Simulation summary

DFT-PBEsol gives fcc copper a mean atomic volume of 11.3 Å³/atom. Experimentally, it has a volume of 11.60 Å³/atom (diffraction).
rev-vdW-DF2 predicts that Ti2S2SeTe [P3m1] has a density of electronic states g(E) within roughly 0.2 eV on either side of the Fermi level of 0.503 states/eV per atom.